Computed values

AcBr3 [Cmcm] | r²SCAN+rVV10 | magnetic moment 0.00 μB per atom
NaWO3 [Im-3] | r²SCAN | phonon-limited resistivity at 300 K 7.7 μΩ cm
Fe7GaN8 [F-43m] | r²SCAN | hole mass in the heaviest direction 1.54 mₑ | holes' distance to the next band at their edge 0.39 eV | electrons' least distance to the next band, among the states near their edge 0.26 eV | holes' least distance to the next band, among the states near their edge 0.15 eV | distance from the electrons' edge to the other spin's 0.00 eV | distance from the holes' edge to the other spin's 0.00 eV
Ga2Al4O9 [No. 15], temperature: 300, bands: hse06, carriers: holes, doping: 19 | phonons at Γ and the response to a field (r²SCAN) | static permittivity, as AMSET was given it 11.4 | polar phonon's effective energy 89 meV
ordered HgI1.5Br0.5 [No. 8] | r²SCAN+rVV10 (remark: without LO-TO splitting) | highest zone-center phonon 219 cm⁻¹
Lu2O2Se [No. 164], temperature: 300, carriers: electrons, doping: 19 | r²SCAN | mobility of electrons at 300 K by AMSET along the second-best axis 64 cm²/(V s) | share of polar phonons in the pure crystal's scattering of electrons at 300 K 100 % | rate at which polar phonons scatter electrons in the pure crystal at 300 K 61.3 per ps | mobility with 10¹⁹ electrons per cm³ at 300 K by AMSET 77 cm²/(V s) | conductivity with 10¹⁹ electrons per cm³ at 300 K by AMSET 124 S/cm | peak figure of merit with electrons at 300 K for an assumed lattice 0.25
Y2PtAs2 [P63mc] | r²SCAN | formation energy -1.52 eV per atom
KPt3Pb4 [R-3m] | r²SCAN | volume 30.4 Å³ per atom
sulvanite Cu3TaS4 | HSE06 | calculated band gap 2.97 eV; vs experiment: band gap 2.83 eV (powder, optical spectroscopy)
Tl2PtCl6 [Fm-3m] | G₀W₀@r²SCAN (with r²SCAN's spin-orbit coupling added) | calculated least direct gap by G0W0 with spin-orbit coupling 3.61 eV | calculated excess of the least direct gap over the band gap by G0W0 with spin-orbit coupling 0.12 eV
Li2Cu3Si [No. 166] | r²SCAN+rVV10 | density 4.93 g/cm³ | energy above competing phases 5 meV/atom | cohesive energy 3.59 eV/atom | states at Fermi level 0.36 per eV per atom
Li2Mg2S3 [No. 166] | time-dependent LDA | main peak of electron energy loss by TDDFT 17.4 eV
CsAlTiO4 [No. 44] | HSE06 | calculated least direct gap 5.84 eV
ThSbTe [No. 71] | r²SCAN+D4 | formation energy -1.18 eV per atom
Hg(SeCN)2 [No. 14] | r²SCAN+D4 | formation energy 0.37 eV per atom
YNi3Zn2 [No. 191] | r²SCAN+rVV10 | volume 14.2 Å³ per atom